DFT results

crystal	symmetry	case	lab value	method	result
trigonal AlCu₂GaO₄	P3̄m1	-	CuAl0.5Ga0.5O2 (alloy, R-3m): band gap 2.84 eV (optical absorption)	DFT-LDA	calculated band-gap energy 1.39 eV
Hf₃SnS₈	-	2D slab	-	GGA-PBE	ionization energy 6.55 eV